orthorhombic PdS$_3$Si (Pmma, orthorhombic) / HSE06+D3 / theoretical band gap 2.03 eV
orthorhombic Ni$_3$S$_8$Ta$_2$ (Pbam, orthorhombic) / DFT-r2SCAN / theoretical band gap 0.71 eV
WOBr3 (P42/mnm) / DFT-HSE06 / theoretical band gap 1.15 eV
famatinite (Cu$_3$S$_4$Sb) / DFT-HSE06 / theoretical band gap 0.42 eV [experiment: band gap 0.9 eV (tetragonal famatinite, ceramic, 300 K, diffuse reflectance)]
tetragonal HgLi$_2$Se$_4$Si (I-42m, tetragonal) / DFT-HSE06 / theoretical band gap 2.20 eV
tetragonal CaHI (calcium hydride iodide) (P4/nmm, tetragonal) / G0W0 with spin-orbit coupling / theoretical band gap 5.07 eV
triclinic As$_2$Na$_2$S$_3$Se (P1, triclinic), start: r²SCAN / GW (G0W0 from r²SCAN) / theoretical band gap 2.68 eV
monoclinic Ca$_2$GeSnTe$_4$ (Cm, monoclinic) / DFT-HSE06 / theoretical band gap 1.06 eV